Pb2CdS2Se (C2/m) / DFT-LDA (remark: doubtful: the gap is so narrow that the bands may be inverted) / hole effective mass (harmonic mean over directions): 0.202 mₑ
C6H10O6 (C2) / HSE06+D3 (remark: doubtful) / hole effective mass (harmonic mean over directions): 3.500 mₑ
Na5H4F (R-3m), -0.5% equibiaxial strain in (0001) / r²SCAN / hole effective mass (harmonic mean over directions): 2.294 mₑ / ΔE vs. the undeformed cell: 0.128 meV atom⁻¹ / average in-plane stress (tensile positive): -0.350 GPa
Rb2Cu2TiS4 (P4_2/mcm) / r²SCAN / hole effective mass (harmonic mean over directions): 0.932 mₑ
ScSiSe3 (P-31m) / SCAN+rVV10 / hole effective mass (harmonic mean over directions): 1.585 mₑ
BaCaMg4Sb4 (Cmmm) / r²SCAN (remark: doubtful) / hole effective mass (harmonic mean over directions): 0.344 mₑ
Cs2SrCdSb2 (P-4m2) / DFT-LDA / hole effective mass (harmonic mean over directions): 0.690 mₑ
21R-silicon carbide, applied [1-100]–[0001] shear of +6.75% / r²SCAN / hole effective mass (harmonic mean over directions): 0.553 mₑ / ΔE vs. the undeformed cell: 25.91 meV atom⁻¹ / stress in shear: 11.87 GPa [experimental value: unstrained SiC (phase not stated): hole mass = 1 m_e (mean value)]
Ag2VPO6 (C2/m) / GLLB-SC (remark: doubtful) / hole effective mass (harmonic mean over directions): 4.375 mₑ
CaC4O4 (calcium squarate) (I4_1/amd), +0.8% uniaxial deformation along [100] / TM (remark: doubtful) / hole effective mass (harmonic mean over directions): 3.159 mₑ
WSe2 (tungsten diselenide) (P-6m2), applied [11-20]–[1-100] shear of +5.4% / GFN1-xTB (tight binding) / hole effective mass (harmonic mean over directions): 0.925 mₑ / ΔE vs. the undeformed cell: 13.58 meV atom⁻¹ / stress in shear: 4.139 GPa [experimental value: WSe2 (monolayer, P63/mmc): hole mass = 0.45 m_e (monolayer, temperature dependence of Shubnikov-de Haas oscillation amplitude)]
Mg3Cd4Se7 (R3m), constrained to the Mg3Zn4Se7 lattice / GGA-PBEsol / hole effective mass (harmonic mean over directions): 0.326 mₑ
Ca2CPNIBr (Pm) / vdW-DF-C09 (remark: doubtful) / hole effective mass (harmonic mean over directions): 1.594 mₑ
Na3Ba3As2Bi (P-62m) / r²SCAN / hole effective mass (harmonic mean over directions): 0.310 mₑ
Li2Ti7Nb6O30 (P3), -4.5% uniaxial deformation along [1-100] / GGA-PBEsol (remark: doubtful: the cell isn't fully relaxed) / hole effective mass (harmonic mean over directions): 2.544 mₑ / ΔE vs. the undeformed cell: 11.62 meV atom⁻¹ / tension-positive uniaxial stress: -7.131 GPa
GaSbO4 (Pnc2) / mBEEF (remark: doubtful) / hole effective mass (harmonic mean over directions): 1.809 mₑ
Na2SiMoN4 (I-4), +1.5% biaxial strain in the (001) plane / AM05 (remark: doubtful) / hole effective mass (harmonic mean over directions): 1.639 mₑ
C18H12N4 (P-1) / HSE06+D3(BJ) (remark: doubtful) / hole effective mass (harmonic mean over directions): 0.769 mₑ
Pb2Cu2ZnO2S2 (I4/mmm) / GGA-PBEsol / hole effective mass (harmonic mean over directions): 0.723 mₑ / shear modulus (VRH average): 36.36 GPa / aggregate Young's modulus Y (VRH): 96.66 GPa / elastic tensor component C11: 170.1 GPa / elastic tensor component C12: 98.43 GPa
wurtzite zinc sulfide, +1.5% equibiaxial strain in (11-20) / GGA-PBEsol / hole effective mass (harmonic mean over directions): 0.435 mₑ / ΔE vs. the undeformed cell: 3.341 meV atom⁻¹ / average in-plane stress (tensile positive): 2.099 GPa [experimental value: unstrained ZnS (P63mc): hole mass = 0.49 m_e (in the basal plane, top)]
InGa3Al3As7 (R3m), -2.25% equibiaxial strain in (0001) / GGA-PBEsol / hole effective mass (harmonic mean over directions): 0.183 mₑ / ΔE vs. the undeformed cell: 11.60 meV atom⁻¹ / average in-plane stress (tensile positive): -3.631 GPa
Ba3SrZn3Br14 (P31m) / GGA-PBEsol (remark: doubtful) / hole effective mass (harmonic mean over directions): 1.189 mₑ
TlAsP2S6 (P2_1) / GLLB-SC (remark: doubtful) / hole effective mass (harmonic mean over directions): 2.372 mₑ
HfSe2 (hafnium diselenide) (P4_2/nmc) / r2SCAN+rVV10 / hole effective mass (harmonic mean over directions): 0.310 mₑ
Li2MnSnSe4 (I-4), -1.5% equibiaxial strain in (110) / r²SCAN (remark: doubtful) / hole effective mass (harmonic mean over directions): 1.125 mₑ
Al2Ga2S5Se (C2) / mBEEF / hole effective mass (harmonic mean over directions): 0.691 mₑ
SrCdSSe (R3m) / SCAN+rVV10 / hole effective mass (harmonic mean over directions): 0.557 mₑ
C4H4O2 (P-1), at 2 gigapascals / r2SCAN+D3(BJ) (remark: doubtful) / hole effective mass (harmonic mean over directions): 2.639 mₑ
Lu3O4I (P4/mmm) / DFT-LDA / hole effective mass (harmonic mean over directions): 1.160 mₑ
Rb4Te3Se (Pm) / TASK / hole effective mass (harmonic mean over directions): 0.812 mₑ / median optical transition energy: 6.736 eV
MgCdZn4Se6 (P3m1), -1.5% uniaxial deformation along [1-100] / MS-PBEl / hole effective mass (harmonic mean over directions): 0.424 mₑ
HgZn3SSe3 (Cm), +2.4% biaxial strain in the (001) plane, other dimensions held / r²SCAN / hole effective mass (harmonic mean over directions): 0.244 mₑ / ΔE vs. the undeformed cell: 11.06 meV atom⁻¹ / average in-plane stress (tensile positive): 3.095 GPa